DFT results

MACE-MPA-0+D3(BJ) (machine-learned potential) gives γ-InSe (No. 160) a volume of 30.2 Å³/atom.
PBE gives a sheet of NbWTe4 (in-plane εxx = εyy = +1.5%) a work function φ of 4.95 eV.
PBEsol gives W3MoGeSi7 (No. 8) (+2.4% (001) biaxial strain) an average DOS within approximately ±0.4 eV of the Fermi level of 0.175 states/eV per atom, an E_strained − E_unstrained of 23.83 meV per atom and a half-trace of the in-plane stress tensor (compression negative) of 11.27 GPa.
PBEsol gives FeAl2B6 (C2/m) an average DOS within approximately ±0.2 eV of the Fermi level of 0.249 states/eV per atom, an electron spin polarization in an energy window around EF of -12.35 % and a largest on-site spin moment of 1.859 Bohr magnetons.
PET-OMat-S (machine-learned potential) predicts that CdBiS2Cl (No. 62) (-2% (100) biaxial strain) has a volume of 24.4 Å³/atom. Experimentally, unstrained CdBiS2Cl (Pnma) has a volume of 23.76 Å³/atom (293 K, diffraction).
PBEsol gives monoclinic ZrO2 (at 7.5 gigapascals) a calculated lowest direct bandgap of 4.056 eV. Measurements on ZrO2 (monoclinic, P21/c) at ambient pressure find a smallest direct gap of 5.3 eV (electron energy loss spectroscopy).
SevenNet-l3i5+D3(BJ) (machine-learned potential) predicts that 3C-SiC has an energy per atom referenced to the P3m1 structure of -2.16 meV per atom.
RPBE predicts that AlIn3O6 (No. 146) has a directionally averaged hole effective mass (harmonic mean) of 2.848 m₀.
PW91 gives Sn3Ge (No. 115) (-0.8% (001) biaxial strain) a wavenumber of the lowest-lying optical phonon at the Brillouin zone centre (negative if imaginary) of 41.70 cm⁻¹.
PBE gives CdZn3S4 (No. 156) (uniaxially strained by +0.8% along [0001]) an ε(0) of 9.6.
PBE gives In2GaAlS6 (Cm) a calculated band gap of 1.10 eV.
PBEsol predicts that InGaSb2 (No. 156) has a unit-cell edge length a of 4.444 Å, a unit-cell parameter c of 7.337 Å, a theoretical density of 5.665 g/cc, an average nearest-neighbor distance ⟨dNN⟩ of 2.694 Å, a min. In–1NN distance of 2.768 Å and a longest In–X distance (X = first-shell neighbor) of 2.813 Å.